Formula  Symmetry  System  Method  Mean atomic volume [A^3/atom]  measured
hexagonal Ag2O  P-3m1  -2% uniaxial strain along [11-20]  DFT (r2SCAN)  14.1  unstrained Ag2O (Pn-3m): volume = 17.98 Å³/atom (diffraction)
ZrPdSi2  Pmn21  -1% uniaxial strain along [001]  DFT-PBEsol  15.3  -